First-principles data

## orthorhombic BaDyCuTe3 in Cmcm
HSE06 results
remark: 4f levels left out
computed min. direct gap: 1.44 eV
computed E_gap with SO coupling: 0.91 eV

## tetragonal Zr2Sb in I4/mmm
r2SCAN results
total magnetic moment per atom: 0.00 μ_B/atom

## cubic Sc3GaO6 in Ia-3
r2SCAN results
shear modulus: 82 GPa
tensile modulus: 216 GPa

## tetragonal RbCaSb in P4/nmm
r2SCAN results
average volume per atom: 41.1 A^3/atom

## antiperovskite Co3InN (100)
r2SCAN results
r²SCAN adsorption energy E_ads of molecularly adsorbed NH3: -0.71 eV

## tetragonal Ni3Ir2 in I4/mmm
r2SCAN results
average formation energy E_f for a vacancy set: 1.56 eV

## Ba4LaS5 in I4/m
r²SCAN+rVV10 results
total magnetic moment per atom: 0.00 μ_B/atom

## HfTaRe in P4/nmm, (001) surface
r2SCAN results
work function φ: 3.94 eV

## orthorhombic barium tetratitanate in Pmmn
r²SCAN+rVV10 results
D_calc: 4.54 g/cc
ΔE vs. competing phases: 12 meV atom⁻¹
cohesive energy: 6.82 eV/atom
experiment: density = 4.6 g/cm³ (pycnometric)

## triclinic ScZr8Nb7C16 in P-1
PBEsol results
total magnetic moment per atom: 0.00 μ_B/atom

## tetragonal cadmium diarsenide in P43212
r2SCAN results
remark: no self-trapped carrier was found
EST (hole): 0.00 eV

## Rh4GaSi3 in R3
r2SCAN results
transport spin polarisation Pt (negative for minority spin): 0.00 %
minimum plasma frequency over all directions: 3.01 eV
free-carrier plasma frequency along the direction where it is highest: 3.09 eV
resistivity × mean free path (ρλ): 15.9 10⁻¹⁶ Ω m²
resistivity × electron MFP, best axis: 15.3 10⁻¹⁶ Ω m²
ρλ figure of merit along the least favorable axis: 16.2 10⁻¹⁶ Ω m²

## NiIr3Sb8 in P2/m
r2SCAN results
formation energy from the elements: -0.34 eV/atom

## monoclinic FeCoSi2 (100) in P21
r2SCAN results
r²SCAN adsorption energy E_ads of molecularly adsorbed H2: -0.69 eV

## hexagonal KNi3Ge2 in P63/mmc
r2SCAN results
K0: 67 GPa

## Sr2Hf3O8 in C2/m, interstitial Sb
the study of a defect (r²SCAN, against HSE06's band edges) results
defect formation enthalpy at mid-gap EF under the growth conditions most favourable to the defect: 4.00 eV
interstitial formation energy at mid-gap (elemental reference): 4.00 eV

## tetragonal Cu4Hg8PtGa3S16 in I-4
r2SCAN results
total magnetic moment per atom: 0.00 μ_B/atom

## Ni3(AsO4)2 in P21/c
r²SCAN+U results
average volume per atom: 11.4 A^3/atom
experiment: Ni3(AsO4)2 (Cmce): volume = 10.51 Å³/atom (diffraction)

## orthorhombic NaSnSbTe3 in Imm2
r²SCAN+rVV10 results
average volume per atom: 30.9 A^3/atom

## orthorhombic Y2Zn3 in Cmcm
r2SCAN results
remark: the magnetic order is undecided
total magnetic moment per atom: 0.08 μ_B/atom

## orthorhombic Sc4ZrN5 in Immm, phosphorus interstitial
r2SCAN results
change in total magnetization of the cell upon insertion of one P atom: 0.00 μB

## HoNiSi2 in Cmcm, (110) surface, no spin
r2SCAN results
work function φ: 3.35 eV

## cubic Li2CuGe (331) in F-43m
r²SCAN+rVV10 results
surface energy per unit area: 1.05 J/m²

## hemimorphite (Zn4Si2O7(OH)2·H2O)
r2SCAN results
average volume per atom: 11.5 A^3/atom
experiment: volume = 11.46 Å³/atom (70 K, diffraction)

## MoPd12 in Im-3
r2SCAN results
total magnetic moment per atom: 0.00 μ_B/atom

## monoclinic Hg7Zn24GeSe32 in Cm
HSEsol results
average volume per atom: 23.8 A^3/atom

## rhombohedral ordered Mg0.5Hg0.5Te in R3m, arsenic at the tellurium position
the study of a defect in HSE06 (with r²SCAN+rVV10's lattice and size correction) results
HSE06 donor ionization energy: 0.86 eV
HSE06 acceptor ionisation energy of the defect, measured from the top of the valence band: 0.17 eV
HSE06 ionization energy of the deepest defect level, measured from the nearer band edge: 0.17 eV

## tetragonal Ti4ZnGe7 (001) in I-4m2
LDA results
surface energy per unit area: 1.49 J/m²

## trigonal molybdenum sulfide selenide in P-3m1, carbon at the sulfur position
the study of a defect (r²SCAN+rVV10, against HSE06's band edges) results
defect formation enthalpy at mid-gap EF under the growth conditions most favourable to the defect: 2.45 eV

## CoNi2 in Immm
r2SCAN results
remark: 63% if the elements aren't told apart
dominant facet family's share of the equilibrium crystal shape (ECS) area: 33 %

## Ba2ZnGe2O7 in P-421m
r²SCAN+rVV10 results
total magnetic moment per atom: 0.00 μ_B/atom

## orthorhombic TbIrGa3 (101) in Pnma
r2SCAN results
work function φ: 3.76 eV